Formula; Space group; Method; Result; observed
CaBiO2Br; P2_1/m, no. 11; HSE06 hybrid DFT; "ε∞ 3.82; lowest zone-center optical phonon frequency 50 cm-1; highest zone-centre phonon wavenumber with the longitudinal-optical (LO) correction 614 cm-1"; -
NaAs4O6I; P6/mmm, no. 191; r2SCAN meta-GGA; ε∞ 4.10; -
Zn2MoO4F2; C2, no. 5; r2SCAN meta-GGA; ε∞ 4.48; -
orthorhombic GeSe; -; r2SCAN meta-GGA; ε∞ 12.69; -
Li3H2F; P-3m1, no. 164; r2SCAN meta-GGA; "ε∞ 2.97; lowest zone-center optical phonon frequency 204 cm-1; highest zone-centre phonon wavenumber with the longitudinal-optical (LO) correction 1157 cm-1; average frequency of the IR-active modes 352 cm-1"; -
delafossite CuAlO2; R-3m; r2SCAN meta-GGA; "ε∞ 5.25; lowest zone-center optical phonon frequency 158 cm-1; highest zone-centre phonon wavenumber with the longitudinal-optical (LO) correction 881 cm-1"; electronic permittivity = 5.1 (single crystal, in the basal plane, fit to refractive-index dispersion from interference fringes)
Cs2Bi2GeTe5; R3m; r2SCAN meta-GGA; ε∞ 12.61; -
CaC2-type BaO2; -; HSE06 hybrid DFT; "ε∞ 3.21; lowest zone-center optical phonon frequency 156 cm-1; highest zone-centre phonon wavenumber with the longitudinal-optical (LO) correction 960 cm-1"; -
arsenopyrite-type OsAsS; -; r2SCAN meta-GGA; "ε∞ 15.81; lowest zone-center optical phonon frequency 135 cm-1; highest zone-centre phonon wavenumber with the longitudinal-optical (LO) correction 472 cm-1; 1/ε∞ − 1/ε_0 0.0182"; -
TaNbO5; Pmn2_1, no. 31; PBE+D3; "ε∞ 5.11; lowest zone-center optical phonon frequency 31 cm-1; highest zone-centre phonon wavenumber with the longitudinal-optical (LO) correction 972 cm-1; summed width of the hyperbolic frequency windows 776 cm-1; lowest IR-active phonon frequency 55 cm-1"; -
ZnPt(CN)4; P42/mcm; r2SCAN meta-GGA; "ε∞ 2.68; lowest zone-center optical phonon frequency 38 cm-1; highest zone-centre phonon wavenumber with the longitudinal-optical (LO) correction 2292 cm-1"; -
KY(CO3)2; P312; r2SCAN meta-GGA; "ε∞ 2.52; lowest zone-center optical phonon frequency 83 cm-1; highest zone-centre phonon wavenumber with the longitudinal-optical (LO) correction 1576 cm-1; average frequency of the IR-active modes 143 cm-1"; -
BaPb2F6; I4/mmm, no. 139; r2SCAN meta-GGA; "ε∞ 2.84; lowest zone-center optical phonon frequency 42 cm-1; highest zone-centre phonon wavenumber with the longitudinal-optical (LO) correction 344 cm-1; average frequency of the IR-active modes 79 cm-1"; -
KBi(CO3)2; C2/c, no. 15; r2SCAN meta-GGA; "ε∞ 3.10; lowest zone-center optical phonon frequency 52 cm-1; highest zone-centre phonon wavenumber with the longitudinal-optical (LO) correction 1564 cm-1"; -
KNi2S3; R-3m; r2SCAN meta-GGA; "ε∞ 9.83; lowest zone-center optical phonon frequency 88 cm-1; highest zone-centre phonon wavenumber with the longitudinal-optical (LO) correction 377 cm-1"; -
KBeNbO4; Pna21; r2SCAN meta-GGA; "ε∞ 2.89; lowest zone-center optical phonon frequency -51 cm-1; highest zone-centre phonon wavenumber with the longitudinal-optical (LO) correction 1010 cm-1"; -
Sr(ClO3)2; Fdd2, no. 43; r2SCAN meta-GGA; ε∞ 2.60; -
NaBrF4; I4/mcm, no. 140; r2SCAN meta-GGA; "ε∞ 2.45; lowest optical phonon frequency 89 cm-1; highest zone-centre phonon wavenumber with the longitudinal-optical (LO) correction 586 cm-1; Na vibrational wavenumber (in phase with its own images) 154 cm-1"; -
tetragonal LaOCl; -; r2SCAN meta-GGA; "ε∞ 4.04; lowest zone-center optical phonon frequency 115 cm-1; highest zone-centre phonon wavenumber with the longitudinal-optical (LO) correction 535 cm-1; smallest principal static dielectric constant 11.08"; -
Bi2SeS2; P3m1, no. 156; r2SCAN meta-GGA; "ε∞ 11.11; lowest zone-center optical phonon frequency 38 cm-1; highest zone-centre phonon wavenumber with the longitudinal-optical (LO) correction 255 cm-1; average frequency of the IR-active modes 89 cm-1"; -
TlSbO3; Fd-3m; r2SCAN meta-GGA; ε∞ 5.99; -
monoclinic AlNbO4; C2/m; r2SCAN meta-GGA; "ε∞ 3.90; lowest optical phonon frequency 125 cm-1; highest zone-centre phonon wavenumber with the longitudinal-optical (LO) correction 1041 cm-1; summed width of the hyperbolic frequency windows 603 cm-1; lowest IR-active phonon frequency 222 cm-1"; -
BeHfF6; R-3; r2SCAN meta-GGA; "ε∞ 2.24; lowest optical phonon frequency 99 cm-1; highest zone-centre phonon wavenumber with the longitudinal-optical (LO) correction 680 cm-1; summed width of the hyperbolic frequency windows 103 cm-1; lowest IR-active phonon frequency 171 cm-1"; -
Zn2(NH2)F3; C2, no. 5; r2SCAN meta-GGA; ε∞ 2.70; -